Calculated properties

HSE06 run on monoclinic iron silicide (Fe5Si) [C2/m, monoclinic] (remark: doubtful) finished: volume = 12.1 Å³/atom
PET-OMat-S (machine-learned potential) run on monoclinic Cu2GeS3 [Cc] finished: volume = 18.8 Å³/atom
optB88-vdW run on rhombohedral lutetium bismuth oxide (LuBiO3) [R-3, rhombohedral], under 8 GPa pressure finished: volume = 14.3 Å³/atom
r²SCAN run on CrB-type yttrium monosilicide, +3% biaxial strain parallel to (100) finished: volume = 22.6 Å³/atom
rVV10 run on BeMgSn2Sb4 [I-42m] finished: volume = 32.3 Å³/atom
LDA run on L12 yttrium trialuminide finished: volume = 18.3 Å³/atom
PET-OMat-S (machine-learned potential) run on monoclinic Mn-Ni compound MnNi5 [P2/m, monoclinic] finished: volume = 11.1 Å³/atom
PET-OMat-S (machine-learned potential) run on hexagonal tantalum iridium germanide (TaIrGe) [P-62m, hexagonal] finished: volume = 15.8 Å³/atom
PBEsol run on cubic calcium tin fluoride (CaSnF6) [Fm-3m, cubic], under 4 GPa pressure finished: volume = 17.7 Å³/atom
r²SCAN run on tetragonal Li-Pt compound Li5Pt [P4/mmm, tetragonal] finished: volume = 16.8 Å³/atom
PBEsol run on orthorhombic V-Al compound V2Al [Cmcm, orthorhombic], under 6 GPa pressure finished: volume = 13.2 Å³/atom
PET-MAD-S 1.6+D3(BJ) (machine-learned potential) run on 1T-HfS2 [P-3m1] finished: volume = 22.4 Å³/atom
HISS run on L12 MnNi3 [Pm-3m], +2% uniaxial strain along [001] finished: volume = 11.7 Å³/atom; vs experiment: unstrained MnNi3 (Pm-3m): volume 11.60 Å³/atom (diffraction)
MACE-MPA-0 (machine-learned potential) run on triclinic V-Ni-Pt compound V10NiPt [P-1, triclinic] finished: volume = 13.4 Å³/atom
optB88-vdW run on triclinic seleninyl difluoride [P1, triclinic], under 1 GPa pressure finished: volume = 15.3 Å³/atom; vs experiment: SeOF2 (Pca21) at ambient pressure: volume 16.44 Å³/atom (diffraction)
HSE06 run on tetragonal magnesium mercury telluride (MgHgTe2) [I-42d, tetragonal], under 2 GPa pressure finished: volume = 32.9 Å³/atom
r²SCAN run on monoclinic Ag2CdSiSeTe3 [Cm, monoclinic], -2.4% biaxial strain parallel to (100) finished: volume = 29.2 Å³/atom
PET-OMat-S (machine-learned potential) run on monoclinic In2AlP2As [Cm, monoclinic] finished: volume = 25.3 Å³/atom
PBEsol run on orthorhombic CdPb4S2Se3 [Imm2, orthorhombic] finished: volume = 35.0 Å³/atom
N12 run on tetragonal rubidium aluminate [I-42d, tetragonal] finished: volume = 15.2 Å³/atom; vs experiment: RbAlO2 (Fd-3m): volume 15.47 Å³/atom (diffraction)
r²SCAN+D3(BJ) run on monoclinic SiBr2Cl [C2/m, monoclinic], under 2 GPa pressure finished: volume = 27.8 Å³/atom
r²SCAN run on Ge2N2O [Cmc21] finished: volume = 13.8 Å³/atom; vs experiment: volume 13.68 Å³/atom (diffraction)
PBEsol run on hexagonal titanium rhodium germanide (TiRhGe) [P6_3/mmc, hexagonal] finished: volume = 14.4 Å³/atom
PET-OMat-S (machine-learned potential) run on tetragonal titanium phosphide (Ti4P5) [I4/m, tetragonal] finished: volume = 16.5 Å³/atom
r²SCAN run on tetragonal Zr-Hf-Ga compound Zr4HfGa [P4/mmm, tetragonal] finished: volume = 21.7 Å³/atom
PET-OMat-S (machine-learned potential) run on monoclinic Lu4N2S2Se [C2/m, monoclinic] finished: volume = 20.5 Å³/atom
r²SCAN run on double perovskite Sr2AlTaO6 [Fm-3m] finished: volume = 11.8 Å³/atom
rVV10 run on VTe4 [C2/c] finished: volume = 30.1 Å³/atom
PBEsol run on tetragonal gallium aluminum nitride (GaAlN2) [P4/mmm, tetragonal] finished: volume = 8.9 Å³/atom
PET-OMAD-S (machine-learned potential) run on tetragonal Pt-Cu-Ni compound Pt2Cu5Ni [I4/mmm, tetragonal], -1% biaxial strain parallel to (100) finished: volume = 12.1 Å³/atom
r²SCAN+rVV10 run on tetragonal TiGeO4 [P-42_1m, tetragonal] finished: volume = 9.8 Å³/atom
PET-OMat-S (machine-learned potential) run on tetragonal copper tantalum germanide (CuTaGe) [I4/mmm, tetragonal] finished: volume = 14.9 Å³/atom